Calculated properties

AlFePdRh (space group Pmmm, No. 47) by DFT (PBEsol) (remark: not the ground state; without LO-TO splitting) → highest zone-center phonon frequency 301 cm⁻¹
BaSe3 (barium triselenide) (space group P-42_1m, No. 113), +3% uniaxial strain along [100], other dimensions held by DFT (PBEsol) (remark: without LO-TO splitting) → highest zone-center phonon frequency 241 cm⁻¹
fcc aluminum by MEAM (force field) → longitudinal speed of sound in a polycrystal 6.621 km/s, transverse speed of sound in a polycrystal 3.293 km/s, elastic Debye temperature 431.8 K [lab value: longitudinal speed of sound 6.42 km/s (polycrystal, 295 K), transverse speed of sound 3.04 km/s (298 K), Debye temperature 428 K (referred to 0 K)]
GeSb4SnTe8, isolated sheet, +2% uniaxial strain along a shortest lattice vector by DFT (PBE) → electron affinity 4.4 eV
MoReS2Te2, isolated sheet, -2.4% uniaxial strain along a shortest lattice vector by DFT (PBE) → density of states within about 0.2 eV of the Fermi level 0.421 states/eV per atom
AgRu3Si2 (space group P6/mmm, No. 191) by DFT (PBEsol) → density 8.429 g/cm³, mean distance to the nearest neighbour 2.525 Å, lattice constant a 5.365 Å, lattice constant c 3.693 Å, mean distance from the Ag site to its 20 nearest neighbours 3.252 Å
Sr2YInTe5 (space group Cmc21) by optB88-vdW → calculated band gap 0.8 eV
As2OSr4 (space group I4/mmm, No. 139), +3% uniaxial strain along [110] by revPBE → calculated smallest direct gap 1.291 eV
AlLaNbO6Pb (space group F-43m, No. 216), -1% biaxial strain in the (111) plane by DFT (r2SCAN) → density of states within about 0.2 eV of the Fermi level 0.516 states/eV per atom, energy relative to the unstrained cell 1.439 meV/atom, mean in-plane stress, positive in tension -2.233 GPa
Co8MoNbTa2 (space group P3m1, No. 156), +2.4% biaxial strain in the (0001) plane, other dimensions held by DFT (PBE) (remark: doubtful) → net magnetic moment 0.5 μB per atom
MoN2Ti (space group P-6m2, No. 187), -0.8% biaxial strain in the (0001) plane by CHGNet 0.3.0 (machine-learned potential) → volume 10 Å³ per atom
BaO6SrZr2 (space group I-42m, No. 121) by rigid-ion Morse (force field) → bulk modulus 158 GPa
ordered CdS0.5Se0.5 (space group R3m, No. 160) by DFT (PBEsol) → shear modulus (Hill average) 16.39 GPa, Young's modulus (Hill average) 44.85 GPa, elastic constant C11 83.93 GPa, elastic constant C12 45.35 GPa, elastic constant C13 40.55 GPa
rocksalt magnesia, +2.4% biaxial strain in the (001) plane, other dimensions held by DFT (PBE) → lowest optical phonon at the zone centre (negative if imaginary) 301.9 cm⁻¹, mean electronic relative permittivity 3.231, long-wavelength refractive index (mean over directions) 1.798, birefringence (extraordinary less ordinary index) -0.017 [lab value: unstrained MgO (Fm-3m): electronic permittivity 2.95 (table mostly at 300 K); unstrained MgO (periclase, Fm-3m): refractive index 1.74 (visible light)]
InO2ScSe (space group P2/m, No. 10), at 20 GPa by PET-OMAD-S (machine-learned potential) → volume 14 Å³ per atom
Zn3S2Se (space group P3m1), at 6 GPa by DFT (PBEsol) → lowest optical phonon at the zone centre (negative if imaginary) 47.88 cm⁻¹
BiSbSe3, sheet by HSE06@PBE (remark: doubtful) → ionization potential 5.9 eV
AsCoZr (space group P-42m, No. 111) by HSEsol → calculated band gap 0.0 eV
C6GeSi5 (space group P3m1, No. 156) by r2SCAN+SOC → formation energy -0.2 eV per atom
bcc Sn (space group Im-3m), at 0.5 GPa by SCAN → volume 26 Å³ per atom [lab value: Sn (I41/amd) at ambient pressure: volume 27.05 Å³/atom (diffraction)]
t-zirconium dioxide, at 5 GPa by DFT (PBEsol) → mean electron effective mass 0.73 electron masses
HfO8TiZr2 (space group C222, No. 21), -3% biaxial strain in the (001) plane by DFT (PBEsol) → lattice constant a 5.393 Å, lattice constant b 10.08 Å, lattice constant c 5.771 Å, density 5.684 g/cm³, mean distance to the nearest neighbour 1.996 Å, shortest distance from Ti to its first shell of neighbours 1.956 Å
rocksalt vanadium monocarbide (space group Fm-3m, No. 225) by SevenNet-l3i5 (machine-learned potential) → shear modulus (Hill average) 151.2 GPa, Young's modulus (Hill average) 389.4 GPa, elastic constant C11 669.5 GPa, elastic constant C12 124.3 GPa, elastic constant C44 99.62 GPa, Poisson's ratio (Hill average) 0.288 [lab value: shear modulus 157 GPa (298 K), Young's modulus 434 GPa (ceramic, 298 K, self-bonded sintered compact), Poisson's ratio 0.22 (cubic)]
filled skutterudite CeP12Ru4, at 8 GPa by DFT (r2SCAN) → lowest optical phonon at the zone centre (negative if imaginary) 94.61 cm⁻¹